[r²SCAN] triclinic LiC2HO2 (P-1, #2), (010) surface, 14.1 Å thick film: distance between the film's outermost nuclei = 12.46 Å, shortest distance between two atoms = 1.084 Å
[M05-2X] orthorhombic AgNCO (Cmcm, #63), Cr incorporated on the Ag sublattice, substituted fraction x = 1/8 (remark: doubtful): computed widest gap near the Fermi level = 2.284 eV, computed gap between filled and empty levels = 2.284 eV; vs lab value: undoped AgNCO (Cmcm): optical gap = 4.0 eV (optical)
[EV93] ZrV2O7 (Pa-3), Ru substituting for V, 1 in 8: net spin moment of the cell = 1.001 μB, largest spin moment on one atom = 0.556 μB
[MACE-MPA-0 (machine-learned potential)] tetragonal Pd7SnP2Te2 (I4/mmm, #139), Cl incorporated on the Te sublattice, substituted fraction x = 1/4: substitution energy = 0.26 eV
[r2SCAN+D4] tetragonal Cs2Rb2OAt2 (I4/mmm, #139), (100) surface, 14.2 Å thick film: computed band gap = 1.14 eV
[GGA-PBEsol] trigonal CdHgSSe (P3m1, #156), (11-20) surface, 4.2 Å thick film: electron affinity = 3.93 eV
[r²SCAN] trigonal Zr4V2C3N3 (P3m1, #156) (remark: doubtful): density of states within about 0.4 eV of the Fermi level = 0.406 states/eV per atom, spin polarisation near the Fermi level = 16.74 %, largest spin moment on one atom = 1.586 μB
[r²SCAN] CoNi5 (P4/mmm), (101) surface, 11.9 Å film: work function = 4.46 eV